Computed values

formula; symmetry; system; experimental value; functional; remark; result
Ta2RuCo; P4/mmm, No. 123; -; -; SCAN; -; magnetization M 0.00 μ_B/atom
ZnGe2O5; C2/c, No. 15; -; -; HSE06; -; calculated E_g (direct) 3.979 eV
Ti3Mo4; I4/mmm; +1.6% biaxial strain in the (001) plane, other dimensions held; -; r2SCAN+SOC; -; density of electronic states g(E) within roughly 0.2 eV on either side of the Fermi level 1.029 states/eV per atom
YTaN2O; P4mm, No. 99; -; YTaN2O (alloy, Pnma): band gap = 2.1 eV (diffuse reflectance); HSE12; -; calculated electronic band gap 2.68 eV
Hf6ScGaN; P3m1, No. 156; -; -; r2SCAN+SOC; doubtful: it includes the strain energy of another functional's geometry; formation enthalpy -0.48 eV atom⁻¹
Li2Ga2SiS6; Cc, No. 9; on the lattice of Li2In2SiS6; -; HSE06; -; calculated electronic band gap 3.55 eV
Ag2Al2S3Te; C2, No. 5; -; -; LDA; doubtful; directionally averaged hole effective mass (harmonic mean) 0.434 mₑ
Ge2Bi2S5; P3m1; P3m1 order with 43% unlike pairs; -; rev-vdW-DF2; -; volume 23.5 Å³ per atom
SbGaO2S; P4mm, No. 99; -; -; PBEsol; -; average electron effective mass 0.30 mₑ
BaRhBiO6; P-31c, No. 163; -; -; r²SCAN; -; "mass per unit volume 6.193 g/cc; avg. NN distance r_NN 2.057 Å; lattice parameter a 5.439 Å; lattice parameter c 11.41 Å"
Ca2HfFeO6; Fm-3m; -; -; LDA; doubtful: it includes the strain energy of another functional's geometry; formation enthalpy -3.10 eV atom⁻¹
Rh3Pt4; Immm; +2.4% uniaxial strain along [001]; -; r²SCAN; -; "density of electronic states g(E) within roughly 0.2 eV on either side of the Fermi level 1.730 states/eV per atom; strain energy per atom 5.917 meV atom⁻¹; σ_uniaxial (tensile > 0) 4.811 GPa"
TbPt4Au; F-43m, No. 216; on the lattice of TbNi4Au; -; PBEsol; -; "avg. NN distance r_NN 2.557 Å; mean distance d_avg of the 6 nearest atoms from the Pt site 2.422 Å"
Cd2Hg4S3Se3; P3m1, No. 156; -; -; Stillinger-Weber (force field); -; volume 26.4 Å³ per atom
NbIr2Co; Ama2; -; -; SevenNet-0 (machine-learned potential); -; formation enthalpy -0.42 eV atom⁻¹
TaNbW2Co8; P3m1, No. 156; -; -; HSE06; -; density of electronic states g(E) within roughly 0.4 eV on either side of the Fermi level 0.693 states/eV per atom